{"compound": "PdCu4", "space_group": "P42/m, tetragonal", "system": "(001) plane strained biaxially by +1.2%", "measured": "unstrained PdCu4 (P42/m): a = 5.826, c = 7.328 Å (diffraction)", "method": "r2SCAN", "lattice constant a [Å]": 5.908, "lattice constant c [Å]": 7.063, "density [g/cm³]": 9.716, "mean distance to the nearest neighbour [Å]": 2.530, "shortest distance from Pd to its first shell of neighbours [Å]": 2.544, "longest distance from Pd to its first shell of neighbours [Å]": 2.729}